DFT results

DFT-r2SCAN gives CaMg2Pd (No. 63) a volumetric mass density of 3.51 g/cc, an energy relative to the most stable decomposition products of -9 meV per atom, a cohesive energy of 2.88 eV per atom and a density of states at the Fermi level of 0.56 per eV per atom. r2SCAN+rVV10 predicts that LuGe3 (No. 63) has an E_form of -0.44 eV per atom. DFT-r2SCAN gives Pa3Ir3Sb4 (I-43d) an E_form of -0.90 eV per atom. DFT-r2SCAN gives SrZnNF (No. 13) an E_form of -1.77 eV per atom. HSE06, on the structure from r2SCAN+rVV10 gives HgAlS2 (No. 55) an optical dielectric constant ε∞ calculated with HSE06 of 5.88. vdW-DF3-opt2 predicts that RbRhP (No. 129) has a magnetic moment per atom of 0.00 μ_B/atom. DFT-r2SCAN gives K4PdH4Te (No. 12) a magnetic moment per atom of 0.00 μ_B/atom. DFT-PBEsol predicts that BaRh3Si2 (No. 191) has a calculated band gap of 0.00 eV. DFT-PBEsol gives CaIr2Si2 (I4/mmm) a cell volume per atom of 16.4 Å³ per atom. DFT-r2SCAN predicts that Ba2ThZrO6 (No. 127) has a cell volume per atom of 16.5 Å³ per atom. r2SCAN+rVV10 gives Cd2AuAlTe4 (No. 121) an average electron effective mass of 0.09 m₀. DFT-HSE06 gives HfGeTe4 (Cmc21) a calculated Eg^dir of 0.87 eV and a calculated electronic band gap Eg with SOC included of 0.65 eV. In experiments on it, the band gap is 0.6 eV (UV-vis-NIR absorption). DFT-r2SCAN predicts that PdPt2H2 (No. 164) has a magnetic moment per atom of 0.00 μ_B/atom. DFT-HSE06 gives Cd(OH)Cl (No. 186) a calculated band gap of 4.05 eV. r2SCAN+rVV10 gives Dy4O3Cl6 (P-31m) a volumetric mass density of 5.30 g/cc and an energy relative to the most stable decomposition products of 24 meV per atom. r2SCAN+D4 predicts that HgF2 (No. 225) has an E_form of -1.64 eV per atom. In the lab, it shows a formation enthalpy of -422.6 kJ/mol (cubic, 298 K). r2SCAN+D4 predicts that GeAsSe (No. 36) has a volumetric mass density of 4.53 g/cc and an energy relative to the most stable decomposition products of 49 meV per atom. In experiments on GeAsSe (orthorhombic), the density is 5.03 g/cm³ (calculated from X-ray cell). DFT-r2SCAN gives TlYSe2 (No. 160) a calculated band gap of 1.39 eV. r2SCAN, static, by perturbation theory gives BaAuBH4 (No. 160) a d_powder(ω = 0) of 14.71 pm/V and a static second-harmonic d coefficient for like polarizations in the most favorable direction of 19.78 pm/V. r2SCAN+rVV10 gives Cu2MgGeSe4 (No. 31) a volumetric mass density of 5.02 g/cc, an energy relative to the most stable decomposition products of 27 meV per atom and a cohesive energy of 3.68 eV per atom. DFT-r2SCAN gives PdAgAl4 (No. 123) a photon-energy span of the optically clear window above the lowest-lying plasmon mode of 0.00 eV, a width of the hyperbolic energy window of 0.00 eV, a CIELAB chroma of 33, a color coordinate L* of 77, a colour coordinate a* of 30 and a b* color value (+ yellow, − blue) of 14. r2SCAN+rVV10 gives BiSbCl2 (No. 12) a volumetric mass density of 5.47 g/cc, an energy relative to the most stable decomposition products of 34 meV per atom and a cohesive energy of 2.77 eV per atom. DFT-r2SCAN gives NaRa (No. 221) a cell volume per atom of 57.7 Å³ per atom. DFT-r2SCAN predicts that Ca2MgPd3 (No. 166) has a cell volume per atom of 19.7 Å³ per atom. r2SCAN+rVV10 with independent particles and HSE06's gap gives ICl3 (No. 2) a high-frequency dielectric constant ε∞ in the independent-particle approximation of 4.94, a variation of the optical absorption onset with polarisation of 0.37 eV, a theoretical maximum solar cell efficiency for a film 500 nm thick of 3.8 % and a linear absorption coefficient at a wavelength of 589 nm of 0.00 per μm. DFT-r2SCAN gives KTbGeS4 (P21) (remark: 4f moments left out) a magnetic moment per atom of 0.00 μ_B/atom. r2SCAN+rVV10 gives SnP2S6 (No. 5) a static dielectric constant ε0 of 7.9. DFT-HSE06 predicts that HgZnS2 (No. 122) has a calculated band gap of 1.66 eV. DFT-r2SCAN gives Ce3InN (No. 221) a volumetric mass density of 7.33 g/cc, an energy relative to the most stable decomposition products of -79 meV per atom, a cohesive energy of 4.83 eV per atom and a density of states at the Fermi level of 0.85 per eV per atom. vdW-DF-cx predicts that 2H-MoS2 has an E_form of -0.97 eV per atom. Experimentally, it has a formation enthalpy of -271.8 kJ/mol (molybdenite, 298.15 K). DFT-r2SCAN predicts that RaAcPt2 (No. 166) has a cell volume per atom of 32.1 Å³ per atom. DFT-r2SCAN predicts that Sr3MgNb2O9 (No. 164) (remark: without LO-TO splitting) has an ω_max(Γ) of 854 cm-1.